Simulation summary

willemite-II N4Si3, under biaxial strain of +2% in the (001) plane by HSE06@PBE → calculated energy band gap 5.31 eV [experiment: unstrained N4Si3 (γ, spinel, Fd-3m): band gap = 5.05 eV]
ST12 Ge by GGA-PBE → B0 52 GPa [experiment: bulk modulus = 76 GPa (Ge-III, st12, pressure derivative fixed at 5, compression)]
ordered Sn0.125Si0.875 [No. 215] by LDA → arithmetic mean of the Voigt and Reuss shear moduli 54.22 GPa, Hill Young's modulus EH 134.7 GPa, C11 142.1 GPa, C12 59.63 GPa, C44 65.10 GPa
CaO6Pb2W [No. 225] by HSE06@PBE → calculated energy band gap 4.06 eV
SnTe2, sheet by r²SCAN → frequency of the lowest Γ-point optical mode (negative values denote imaginary frequencies) 70.62 cm-1
PbSn4S5 [I4/mmm] by PET-OMAD-S (machine-learned potential) (remark: without LO-TO splitting) → highest-frequency Γ mode without LO–TO splitting 206 cm-1
Fe3MnPd2Pt2 [No. 47] by GGA-PBEsol → V/N 13.5 Å3/atom
NTa [No. 194] by GGA-PBEsol → D(E) averaged from about 0.2 eV below to about 0.2 eV above EF 0.260 states/eV per atom
trigonal Bi2Pt [No. 157], under biaxial strain of +2.4% in the (0001) plane by PET-MAD-S 1.6 (machine-learned potential) → energy relative to the unstrained structure 4.952 meV/atom, average in-plane stress (tensile positive) 1.004 GPa
Cd3STe2 [P3m1] by GGA-PBEsol → V/N 30.9 Å3/atom
MgNi4Pb [No. 187], at a pressure of 10 GPa by LDA → D(E) averaged from about 0.2 eV below to about 0.2 eV above EF 0.620 states/eV per atom
Be2MgO5Zn2 [No. 8], under biaxial strain of +1.5% in the (001) plane by CHGNet 0.3.0 (machine-learned potential) → energy relative to the unstrained structure 1.928 meV/atom, average in-plane stress (tensile positive) 1.975 GPa
O2Si [No. 141] by non-SCC DFTB (tight binding) → energy relative to the P41212 phase 311.1 meV/atom
A15 Nb3Pt [Pm-3n], +2% uniaxial strain along [110] by GGA-PBEsol → D(E) averaged from about 0.2 eV below to about 0.2 eV above EF 1.206 states/eV per atom, energy relative to the unstrained structure 4.075 meV/atom, uniaxial stress (tension positive) 4.104 GPa
Fe2OsPt [No. 123] by AM05 → D(E) averaged from about 0.4 eV below to about 0.4 eV above EF 1.112 states/eV per atom, highest spin moment of any atom 2.365 μ_B
FePb2TaO6 [C2/m] by PET-OMat-S (machine-learned potential) (remark: without LO-TO splitting) → highest-frequency Γ mode without LO–TO splitting 741 cm-1
Ag2ZnPbS4 [I-42m] by r²SCAN (remark: doubtful) → D(E) averaged from about 0.2 eV below to about 0.2 eV above EF 0.184 states/eV per atom
MoRe2O9 [P4/mmm], -1% biaxial strain in the (100) plane by MACE-MPA-0 (machine-learned potential) → V/N 13.6 Å3/atom
AsCd2H [No. 123] by PET-OMAD-S (machine-learned potential) → frequency of the lowest Γ-point optical mode (negative values denote imaginary frequencies) 20.16 cm-1
ordered Mg0.625Cd0.375S [No. 81], +0.5% strain applied along the [100] axis by SevenNet-0 (machine-learned potential) → V/N 24.2 Å3/atom
cotunnite (PbCl2) [Pnma], -1.6% uniaxial strain along [100] by GGA-PBEsol → unit cell dimension a 7.425 Å, cell length b 4.521 Å, unit-cell parameter c 9.092 Å, theoretical density 6.052 g/cm³, average nearest-neighbour interatomic distance 2.853 Å, shortest center-to-vertex distance in the Cl coordination polyhedron 2.833 Å [experiment: PbCl2 (Pnma): a = 7.605 Å (compiled crystal data, on the paper's own axes); unstrained PbCl2 (cotunnite, Pnma): density = 5.91 g/cm³]
AgSn2 [No. 191], at a pressure of 2 GPa by GGA-PBE → (V − V0)/V0 -3.433 %
Cu6InSn [No. 25] by PET-OMat-S (machine-learned potential) → formation energy per atom 0.25 eV/atom
NiRuSi2Zr [No. 119] by GGA-PBE → C33 315.3 GPa, C44 89.68 GPa, Drude plasma energy ħω_p averaged over directions 4.458 eV, Drude ħω_p (ab-plane component) 3.841 eV, ħω_p,c 5.487 eV, ρ × λ (directional average) 12.61 10⁻¹⁶ Ω m²
O2SnZn [No. 99] by PBEsol0 → calculated min. direct gap 3.185 eV
BaHfSe2 [No. 160] by GGA-PBE → D(E) averaged from about 0.2 eV below to about 0.2 eV above EF 0.899 states/eV per atom, mean Fermi speed 1.982 10⁵ m/s
Pb4SSe2Te [No. 25] by WC → formation energy per atom -0.53 eV/atom
HfTi2Si3 [Cmmm], at 4 GPa by GGA-PBE (remark: doubtful) → D(E) averaged from about 0.2 eV below to about 0.2 eV above EF 0.494 states/eV per atom
ZrSiC2 [P3m1] by GGA-PBEsol → V/N 13.2 Å3/atom
cubic perovskite O3SrTi, (001) biaxial strain, ε∥ = -4.5%, ε⊥ = 0 by HSE → calculated energy band gap 3.32 eV [experiment: unstrained O3SrTi (Pm-3m): band gap = 3.2 eV (powder, photoelectrochemical photocurrent spectrum)]
WSnS4 [P-6m2] by rev-vdW-DF2 → formation energy per atom -0.49 eV/atom
AsIn4P2Sb [No. 121] by GGA-PBE → formation energy per atom -0.18 eV/atom